DFT results

## chrysene (C₁₈H₁₂)
rVV10 results
volume per atom: 9.2 A^3/atom
observed: volume = 9.49 Å³/atom (125 K, diffraction)